DFT results

We ran revTPSS on calcium hafnium aluminum carbide (Ca$_3$Hf$_3$Al$_2$C$_2$) (P-4m2) (+0.5% uniaxial strain along [110]) and found that its N(E) within ~0.2 eV of E$_F$ is 0.335 states/eV per atom.
We ran LDA on tungsten molybdenum nitride (WMo$_3$N$_4$) (P-6m2) (-4.5% uniaxial strain along [0001], other dimensions held) and found that its N(E) within ~0.2 eV of E$_F$ is 0.348 states/eV per atom, its strain energy per atom is 57.05 meV atom⁻¹ and its axial stress under uniaxial loading (tensile positive) is -43.51 GPa.
Experimentally, ZrO2 (phase not stated) has a formation enthalpy of -1080 kJ/mol (298 K). We ran LDA on anatase-type ZrO$_2$ (I4$_1$/amd) and found that its enthalpy of formation is -3.81 eV/atom.
As measured, CrSb (P63/mmc) has a band gap of 0 eV (metallic, no gap). We ran LDA (VWN) on NiAs-type CrSb (P63/mmc) and found that its computed VBM–CBM gap is 0.00 eV.
When potassium strontium iodide (KSrI$_3$) (P4/mbm) is calculated with PBEsol, the computed VBM–CBM gap is 3.39 eV.
When hafnium zirconium titanium selenide (HfZr$_2$TiSe$_8$) (Amm2) is calculated with optB86b-vdW+U, the direction-averaged hole mass m$_h$ (harmonic mean) is 0.295 m0.
We ran PBEsol on cubic In$_2$Ge$_2$O$_7$ (at 3 GPa) and found that its min. optical phonon freq. at Γ (imag. as negative) is 63.56 1/cm, its mean clamped-ion dielectric constant is 4.685, its orientationally averaged refractive index in the long-wavelength limit is 2.164 and its signed birefringence (n$_ε$ − n$_ω$) is 0.000.
When PbGe$_2$Te$_3$ (P-3m1) is calculated with WC, the electron effective mass m* is 0.10 m0.
We ran PBE on Mn3Co3AsSbP (P-6) (at 2.5 GPa) and found that its atomic volume is 13.0 Å³ per atom.
When D022 VAl$_3$ (I4/mmm) (+2.4% biaxial strain in the (001) plane) is calculated with WC, the N(E) within ~0.2 eV of E$_F$ is 0.264 states/eV per atom and the Fermi velocity averaged over the Fermi surface is 1.903 10⁵ m/s.
We ran r²SCAN on barium zirconium titanium oxide (Ba$_2$ZrTiO$_6$) (Fm-3m) (-0.5% uniaxial strain along [111]) (remark: doubtful) and found that its direction-averaged hole mass m$_h$ (harmonic mean) is 1.238 m0.
When InZnSiN3 (Cc) (-1.2% biaxial strain in the (001) plane) is calculated with PBE, the computed VBM–CBM gap is 1.62 eV.